First-principles data

Within SCAN, hexagonal YSc (space group P-6m2) (+1.2% isotropic strain within the (0001) plane) is found to have a density of states within about 0.2 eV of the Fermi level of 1.915 states/eV per atom, an energy relative to the unstrained cell of 2.037 meV/atom and a mean in-plane stress, positive in tension of 1.125 GPa.
Fe4Pt5Ni7 (space group P-4m2) was studied in EAM (force field), where its lowest optical phonon at the zone centre (negative if imaginary) equals 54.77 cm⁻¹.
Within DFT-PBEsol, tetragonal Ba2ZrHfO6 (space group P4/mmm) (in the Ba2ZrTiO6 lattice) is found to have a mean distance to the nearest neighbour of 2.205 Å and a mean distance from the Hf site to its 6 nearest neighbours of 2.038 Å.
tetragonal Ti2Ru2CN (space group I-4m2) was studied in DFT-PBEsol, where its volume equals 11.4 Å³ per atom.
cubic perovskite PbSnO3 (space group Pm-3m) was studied in DFT (LDA) (remark: doubtful), where its hole mass (harmonic mean over directions) equals 1.397 m_e.
Within PW91, cubic GeSnO3 (space group Pm-3m) is found to have a lowest optical phonon at the zone centre (negative if imaginary) of -233.7 cm⁻¹.
trigonal ordered WSe1.5Te0.5 (space group P3m1) (+0.5% isotropic strain within the (0001) plane) was studied in DFT-r2SCAN (remark: doubtful), where its mean electron mass equals 0.49 electron masses.
Within DFT-PBEsol, tetragonal BaSrNbTiO6 (space group P4mm) (-1.2% isotropic strain within the (001) plane) is found to have a density of states within about 0.2 eV of the Fermi level of 0.191 states/eV per atom, an energy relative to the unstrained cell of 5.044 meV/atom and a mean in-plane stress, positive in tension of -5.071 GPa.
Within EAM (force field), rhombohedral Fe3PtNi4 (space group R-3m) (+0.75% isotropic strain within the (0001) plane) is found to have an energy relative to the unstrained cell of 1.339 meV/atom and a mean in-plane stress, positive in tension of 2.491 GPa.
trigonal ordered SnS1.75Se0.25 (space group P3m1) (-1.2% isotropic strain within the (0001) plane) was studied in PET-MAD-S 1.6+D3(BJ) (machine-learned potential), where its volume equals 22.9 Å³ per atom.
Within DFT-PBE, Cd2ZnS2Se (space group P3m1) is found to have a bulk modulus of 53 GPa.
hexagonal Mn5Ge3 (space group P6_3/mcm) (in the Mn5Si3 lattice) was studied in DFT-PBEsol, where its density of states within about 0.4 eV of the Fermi level equals 0.894 states/eV per atom, its spin polarisation near the Fermi level equals -3.24 % and its largest spin moment on one atom equals 2.737 μB. In experiments on Mn5Ge3 (P63/mcm), the ordered moment is 3.32 μB (for Mn, roughly, the larger of two Mn sites, at 5 K, by neutron diffraction, on a powder).